GeSe2 (P6222) by DFT-PBE → volume 36 Å3/atom
Li3Te4NbO12 (P1) by DFT-PBE → E_f -1.6 eV atom⁻¹
Sc2O3 (R-3c, rhombohedral), fixed In2O3 cell by DFT-PBE → theoretical minimum direct energy gap 3.997 eV [experimental value: unstrained Sc2O3 (Ia-3): band gap = 5.9 eV (single crystal)]
Hf4PtSi3 (Pm), +4.5% biaxial strain in the (001) plane, other dimensions held by DFT-r2SCAN → DOS within ~0.2 eV of EF 0.567 states/eV per atom
Rb3AgO2 (R-3c, rhombohedral) by DFT-PBE → volume 26 Å3/atom [experimental value: Rb3AgO2 (P212121): volume = 24.55 Å³/atom (diffraction)]
Mg6AuSb (Amm2, orthorhombic), fixed Mg6CuSb cell by DFT-r2SCAN → DOS within ~0.2 eV of EF 0.284 states/eV per atom
ordered TaAs0.5P0.5 (Imm2, orthorhombic), strained +3% in shear between [010] and [100] by DFT-PBE → average distance from each atom to its closest neighbor 2.542 Å, minimum distance from P to its nearest neighbors 2.529 Å, longest P bond length in the first coordination shell 2.601 Å
W15Co (Pm-3m) by PET-OMat-S (machine-learned potential) → lowest zone-center optical phonon frequency (negative if imaginary) 110.9 1/cm
NiSiH6 (P4/mmm, tetragonal) by DFT (LDA) → volume 8 Å3/atom
LaCo2C2 (I4/mmm, tetragonal) by SevenNet-l3i5 (machine-learned potential) → elastic tensor component C44 15.55 GPa, νH 0.344
TiPd2Zn (Fm-3m, cubic) by optB88-vdW → DOS within ~0.2 eV of EF 0.787 states/eV per atom, mean carrier speed at the Fermi energy 3.612 10⁵ m/s
Mn3Co3Pt2 (P4mm), -2.4% uniaxial strain along [110] by DFT-PBE (remark: not the ground state) → net magnetization 2.0 μB per atom
Sb2As2Se3Te3 (Pm, monoclinic), -2.4% axial strain in the [100] direction by PBE+D3(BJ) → strain energy 1.670 meV per atom, uniaxial stress σ (positive in tension) -0.803 GPa
tetragonal CaTiO3 by MACE-MPA-0 (machine-learned potential) → maximum phonon frequency at Γ (simulation cell) 816.3 1/cm
MnPtPd2Ni4 (P4mm, tetragonal) by DFT-r2SCAN → volume 13 Å3/atom
Sn2S3Se (P3m1) by optB88-vdW → volume 25 Å3/atom
1T-HfS2 (P-3m1), -1.5% biaxial strain in the (0001) plane by DFT-r2SCAN → hole conductivity effective mass (directional harmonic mean) 0.620 mₑ
Al4P2AsSb (Pmm2, orthorhombic) by DFT (LDA) → polycrystalline longitudinal elastic wave velocity vl 6.242 km/s, transverse wave speed cT in a polycrystalline solid 3.546 km/s, elastic-constant Debye temperature TD 415.9 K
FeS (R-3m, rhombohedral), fixed MnS cell by DFT-PBE → net magnetization 0.0 μB per atom
NbVN2 (Pmm2, orthorhombic), +1.6% equibiaxial strain in (001) by DFT-r2SCAN (remark: without LO-TO splitting) → top zone-centre optical mode 620 1/cm
WSTe (P-3m1, trigonal), -2.25% biaxial strain in (0001), no Poisson relaxation by PBE0 → theoretical minimum direct energy gap 2.679 eV
BiAsSTe2 (R3m, rhombohedral) by PET-MAD-S 1.6 (machine-learned potential) (remark: doubtful: it includes the strain energy of another functional's geometry) → E_f -0.1 eV atom⁻¹
ScInO3 (P63/mmc, hexagonal), fixed ScGaO3 cell by DFT-r2SCAN → average distance from each atom to its closest neighbor 2.000 Å, mean distance between the indium site and the 5 closest atoms 1.960 Å
MgSiSb2O8 (Amm2, orthorhombic) by HSE06@PBE → theoretical energy band gap 2.8 eV